DFT results

- Al₅As₃Ga₂P₄ in R3m, No. 160: DFT (PBEsol) E_f -0.5 eV/atom
- Ge₂Nb₂Ti in P4/mbm, No. 127: MS-B86bl (remark: doubtful: it includes the strain energy of another functional's geometry) E_f -0.6 eV/atom
- TaMoNiGa5 in Pmm2: r2SCAN meta-GGA E_f -0.2 eV/atom
- Li₂O in I4₁/amd, No. 141: DFT (PBEsol) E_f -1.6 eV/atom [measured: Li2O (Fm-3m): formation enthalpy = -2.066 eV/atom (298 K, Kubaschewski thermochemical tables)]
- MnPt₄Zn in P4/mmm, No. 123: DFT (PBEsol) (remark: not the ground state) E_f -0.3 eV/atom
- C3H3N7S3 in P-1: rVV10 E_f 0.3 eV/atom
- B₈Co₃Mn₅ in Cm, No. 8: DFT (PBEsol) E_f -0.5 eV/atom
- Ag6InSb in I4/mmm: r2SCAN meta-GGA E_f 0.0 eV/atom